Simulation summary

| crystal | symmetry | system | functional | result | experimental value |
|---|---|---|---|---|---|
| zinc blende BP | - | -0.8% uniaxial strain along [001] | optB88-vdW | cell volume per atom 12.0 Å³ per atom | unstrained BP (F-43m): volume 11.77 Å³/atom (diffraction) |
| MoCo8 | I4/mmm | - | DFT (PBEsol) | c13 204.8 GPa; c33 350.2 GPa; c44 175.4 GPa; maximum atom-resolved spin moment 1.288 μ_B; ν (Hill average) 0.289; vL (polycrystal) 6.506 km s⁻¹ | - |